DFT results

[PET-OMat-S (machine-learned potential)] Au2 Ba1 Mg2 (I4/mmm, #139): average volume per atom = 25.9 Å3/atom
[LDA] gamma''-NbNi3 (I4/mmm), -0.5% uniaxial strain along [110]: average volume per atom = 11.7 Å3/atom [measured: unstrained NbNi3 (I4/mmm): volume = 12.14 Å³/atom (diffraction)]
[r²SCAN] ordered Ag2SnSTe1.5Se0.5 (P1, #1): average volume per atom = 29.3 Å3/atom
[MACE-MPA-0 (machine-learned potential)] Hf1 Mg1 Zn1 (P4/nmm, #129) (remark: doubtful: it relaxed to a cell whose proportions differ from the given one's by over 8%): average volume per atom = 19.5 Å3/atom
[PET-OMAD-S (machine-learned potential)] ordered Ba0.25Sr0.75GaSi (P-6m2, #187): average volume per atom = 23.8 Å3/atom
[PET-OMat-S (machine-learned potential)] ordered PbS0.5Se0.5 (R-3m, #166): average volume per atom = 28.5 Å3/atom
[optB88-vdW] HfMoCo4 (F-43m): average volume per atom = 12.6 Å3/atom
[rigid-ion Morse (force field)] Ca1 O1, uniaxial strain ε = +1.5% along [110]: average volume per atom = 13.7 Å3/atom [measured: unstrained Ca1 O1 (Fm-3m): volume = 13.94 Å³/atom (298 K, diffraction)]